| Crystal | Space group | Case | Functional | Remark | Highest-frequency Γ mode without LO–TO splitting [cm⁻¹] | expt. |
|---|---|---|---|---|---|---|
| SnGe3Se3Te | Pm | (001)-plane biaxial strain: -0.8% | r2SCAN+rVV10 | without LO-TO splitting | 224 | - |
| InTaO4 | Cmmm | on the lattice of GaTaO4 | HISS | without LO-TO splitting | 1006 | unstrained InTaO4 (P2/c): highest zone-centre phonon 829 cm⁻¹ (powder, Raman scattering) |
| N3Cl | Cmc21 | - | rVV10 | without LO-TO splitting | 2069 | - |
| ScTiRh | P-62m | - | DFT-PBEsol | without LO-TO splitting | 294 | - |
| zinc monoxide | P42/mmc | - | DFT-r2SCAN | without LO-TO splitting | 640 | ZnO (P63mc): highest zone-centre phonon 551.7 cm⁻¹ (single crystal, 10 K, inelastic neutron scattering) |
| ScMn2Si2 | I4/mmm | - | DFT-HSE06 | doubtful; without LO-TO splitting | 497 | - |
| CdZn3Se3Te | P3m1 | - | DFT-r2SCAN | without LO-TO splitting | 225 | - |
| Sc2InYN4 | Cmmm | - | DFT-r2SCAN | without LO-TO splitting | 637 | - |
| V3Ag4 | P6/mmm | - | PET-MAD-S 1.6 (machine-learned potential) | without LO-TO splitting | 242 | - |
| Cs2SrF4 | I4/mmm | pressurized to 4 GPa | DFT-PBEsol | without LO-TO splitting | 440 | - |
| NbIn2 | P4/mmm | - | DFT-HSE06 | without LO-TO splitting | 197 | - |
| Ba2SrO3 | Immm | -3% uniaxial strain along [010] | DFT-PBEsol | without LO-TO splitting | 306 | - |
| ordered HfS1.5Te0.5 | P3m1 | - | rev-vdW-DF2 | without LO-TO splitting | 319 | - |
| CoPt2Ni | P2/m | (001)-plane biaxial strain: -1.2% | DFT-PBEsol | without LO-TO splitting | 270 | - |
| AlSbO4 | P21/c | on the lattice of ScSbO4 | DFT-r2SCAN | without LO-TO splitting | 681 | - |
| PbMoF6 | R-3 | - | DFT-PBEsol | without LO-TO splitting | 600 | - |
| Hf2WPd | P4/mmm | - | PET-OMat-S (machine-learned potential) | without LO-TO splitting | 165 | - |
| GeSi5C5Sn | P3m1 | at 20 GPa | DFT-r2SCAN | without LO-TO splitting | 983 | - |
| zinc-blende cadmium monosulfide | - | - | MACE-MPA-0 (machine-learned potential) | without LO-TO splitting | 207 | CdS (F-43m): highest zone-centre phonon 246 cm⁻¹ (film, 4.1 nm, 100 K, in situ resonant Raman) |
| MgZn3Se3Te | P3m1 | (11-20)-plane biaxial strain: +0.5% | DFT-PBEsol | without LO-TO splitting | 299 | - |
| NiZnGe | Imma | - | PET-OMat-S (machine-learned potential) | without LO-TO splitting | 290 | - |
| Sb2S2Se | R-3m | - | DFT (LDA) | without LO-TO splitting | 275 | - |
| A15 Mo3Sn | Pm-3n | (110) plane strained biaxially by +1.6%, remaining dimensions unchanged | DFT-HSE06 | without LO-TO splitting | 236 | - |
| SrPbTeO6 | P312 | - | DFT-r2SCAN | without LO-TO splitting | 674 | - |
| In7Sb2 | P-31m | - | vdW-DF-C09 | without LO-TO splitting | 93 | - |
| Na2GeMoN4 | I-4 | under uniaxial strain of +0.8% in the [001] direction | DFT-r2SCAN | without LO-TO splitting | 974 | - |
| Ni2InF8 | C2/m | in the Pd2InF8 lattice | r2SCAN+rVV10 | without LO-TO splitting | 585 | - |
| Li2AlRhO4 | P2/m | - | DFT (LDA) | without LO-TO splitting | 639 | - |
| IrSbAs | P21/c | - | DFT-r2SCAN | without LO-TO splitting | 292 | - |
| Ga2Al2N3As | Cmm2 | - | DFT-r2SCAN | without LO-TO splitting | 589 | - |
| La3Y3InGa2Ge3 | C2 | (001)-plane biaxial strain: -1.5% | DFT-r2SCAN | without LO-TO splitting | 195 | - |
| NbPSe | Immm | - | DFT-r2SCAN | without LO-TO splitting | 367 | - |